First-principles data

crystal, space group, case, functional, remark, result, measured
SnGe3Se4, Pm, -1% uniaxial strain along [100], DFT-r2SCAN, -, conduction-band effective mass 0.23 mₑ, -
1T-tungsten disulphide, P-3m1, -, GFN1-xTB (tight binding), -, bulk elastic modulus 62 GPa, WS2 (P63/mmc): bulk modulus 61 GPa
Mg4ZnCdO6, Pm, "+1% biaxial strain in the (001) plane, other dimensions held", mBJ, -, conduction-band effective mass 0.39 mₑ, -
W4S7Se, Pm, -1% uniaxial strain along [010], GFN1-xTB (tight binding), -, V/N 17.1 Å³/atom, -
Ga2Al4PAs5, Cm, -, GW (G0W0 from PBE), -, calculated minimum direct band gap 1.809 eV, -
NaHNb2O6, R3, -, DFT-PBE, -, direction-averaged hole mass m_h (harmonic mean) 2.274 mₑ, -
Mg2Mn3AlTe8, R-3m, -, revPBE, -, magnetization M 0.83 Bohr magnetons per atom, -
WO3, P4/nmm, +0.8% biaxial strain in the (001) plane, DFT (LDA), -, unit cell dimension a 5.348 angstrom; unit-cell parameter c 3.854 angstrom; mass density 6.985 g/cm^3; mean distance to the closest neighbouring atom 1.839 angstrom; smallest first-neighbour distance of tungsten 1.777 angstrom; longest W bond length in the first coordination shell 2.078 angstrom, "unstrained WO3 (P21/c): density 7.16 g/cm³ (crystalline, approximate); unstrained WO3 (tetragonal, P4/nmm): a = 5.25, c = 3.915 Å (above 700 °C)"
ilmenite cadmium titanium oxide, -, -1% biaxial strain in the (0001) plane, DFT-PBEsol, -, wavenumber of the lowest-lying optical phonon at the Brillouin zone centre (negative if imaginary) 112.4 1/cm; ε_∞ (isotropic average) 5.748; directionally averaged long-wavelength refractive index 2.397; linear birefringence (e-ray index minus o-ray index) -0.134, -
HfTiN2, P4/mmm, -, RPBE, -, ΔE_f -1.52 eV per atom, -
monoclinic aluminium niobate, C2/m, +1% uniaxial strain along [001], DFT-PBEsol, -, calculated E_gap 3.54 eV, -
CoAu2Ag, Pmm2, "+1.5% biaxial strain in the (001) plane, other dimensions held", DFT-PBE, -, mean distance to the closest neighbouring atom 2.825 angstrom; smallest first-neighbour distance of silver 2.825 angstrom; longest Ag bond length in the first coordination shell 2.946 angstrom, -
Zn3SeTe2, P3m1, -, MACE-MPA-0 (machine-learned potential), -, G_VRH 21.19 GPa; Hill-averaged Young's modulus 55.29 GPa; c11 81.58 GPa; c12 34.02 GPa; c13 26.58 GPa; c33 86.47 GPa, -
AgInClBr, Amm2, -, rev-vdW-DF2, doubtful, unit-cell parameter c 13.95 angstrom, -
Ni3GeSi2, Pmm2, -, MACE-MPA-0 (machine-learned potential), -, V/N 12.1 Å³/atom, -
KY3S3TeSe, P-6, -, revPBE, doubtful: it includes the strain energy of another functional's geometry, ΔE_f -1.39 eV per atom, -
alpha-zirconium nitride bromide, -, +1.6% biaxial strain in the (001) plane, LAK, -, calculated minimum direct band gap 2.248 eV, -
bismuth trisulfide, R-3m, +1% uniaxial strain along [11-20], PBEsol+D3(BJ), -, V/N 24.3 Å³/atom, unstrained Bi2S3 (Pnma): volume 25.11 Å³/atom (diffraction)
Al6Se7, P21/m, -, PET-OMat-S (machine-learned potential), -, V/N 21.7 Å³/atom, -
Pb5SSe2Te2, Imm2, -, PET-MAD-S 1.6 (machine-learned potential), without LO-TO splitting, highest Γ-point phonon frequency 178 1/cm, -
LaGdCuO4, I4mm, -, MACE-MPA-0 (machine-learned potential), -, c44 35.50 GPa, -
PrFe4As2, P4_2/mnm, -, DFT-PBE, -, ΔE_f -0.38 eV per atom, -
Ta3Mn3Sn2, P-6m2, -, AM05, -, V/N 16.1 Å³/atom, -
RhCo, Pm-3m, -, DFT (LDA), not the ground state, ΔE_f 0.26 eV per atom, -
Y3Al2BN6, P3m1, -, HSE06@PBE, -, calculated minimum direct band gap 2.854 eV, -
Y3NbO7, Cmcm, -, MACE-MPA-0+D3(BJ) (machine-learned potential), -, wavenumber of the lowest-lying optical phonon at the Brillouin zone centre (negative if imaginary) -92.58 1/cm, -
Hg3STe2, P3m1, -0.75% uniaxial strain along [0001], DFT-PBEsol, -, unit cell dimension a 4.475 angstrom; unit-cell parameter c 10.86 angstrom; mass density 7.837 g/cm^3; mean distance to the closest neighbouring atom 2.681 angstrom; smallest first-neighbour distance of sulfur 2.536 angstrom; longest S bond length in the first coordination shell 2.662 angstrom, -
L10 NiFe, P4/mmm, +1.5% uniaxial strain along [001], LAK, -, electronic density of states near the Fermi level (within about 0.2 eV) 0.594 states/eV per atom; mean Fermi velocity ⟨v_F⟩ 5.154 10⁵ m/s; electron spin polarization in an energy window around E_F -56.27 %; largest local magnetic moment (spin contribution) 3.019 μ_B, "unstrained Fe0.5Ni0.5 (alloy, Fm-3m): ordered moment 2.54 μB (single crystal, for Fe, 300 K, disordered, neutron scattering)"
indium(III) phosphide, -, -, PBEsol0, -, calculated E_gap 1.94 eV, "band gap 1.35 eV (sphalerite, at Γ)"
La2FeAlO6, P4/mmm, -, DFT-PBE, -, electronic density of states near the Fermi level (within about 0.2 eV) 0.261 states/eV per atom; electron spin polarization in an energy window around E_F -58.63 %, -
YLuAl2O6, P-3m1, +2% biaxial strain in the (0001) plane, DFT-PBE, -, strain energy E_s 6.245 meV/atom; mean in-plane stress σ_∥ (positive = tensile) 4.283 GPa, -
AlB3N4, Imm2, -, PBE0@PBE, -, calculated minimum direct band gap 4.970 eV, -